Task: estimate the DFT (PBEsol) result for CsCl-type PtAl.
Answer: volume 14.4 Å^3/atom

Task: estimate the DFT-LDA result for 1T-TiS2.
Answer: volume 17.2 Å^3/atom
Experimentally, it has a volume of 18.96 Å³/atom (diffraction).

Q: What does DFT (PBEsol) give for GaAl2N3 [P4/nmm] (at 5 GPa)?
A: The volume is 8.5 Å^3/atom.

Task: estimate the HISS+SOC result for CsCP [R3m].
Answer: volume 41.5 Å^3/atom

Q: What does r2SCAN meta-GGA give for CsAg2Cl2I [P2_1/m]?
A: The volume is 33.3 Å^3/atom.

Task: estimate the r2SCAN meta-GGA result for CuAgZnGeS4 [I-4].
Answer: volume 20.0 Å^3/atom

Task: estimate the DFT (PBEsol) result for NiMoO3 [R-3] (+2% biaxial strain in the (0001) plane).
Answer: volume 10.1 Å^3/atom

Task: estimate the SevenNet-0 (machine-learned potential) result for the niobium chromium carbide NbCr3C4 [Pm-3m].
Answer: volume 9.4 Å^3/atom

Task: estimate the Stillinger-Weber (force field) result for Cd2Hg4Se5S [Cm].
Answer: volume 27.5 Å^3/atom

Q: What does DFT-LDA give for HfCl4 [I-42m]?
A: The volume is 27.3 Å^3/atom.
Measurements on HfCl4 (P2/c) find a volume of 27.35 Å³/atom (diffraction).

Q: What does DFT-LDA give for the barium calcium silicide BaCaSi4 [P-3m1]?
A: The volume is 21.9 Å^3/atom.

Q: What does MS2 give for the copper zirconium phosphide CuZrP2 [P4/nmm]?
A: The volume is 14.9 Å^3/atom.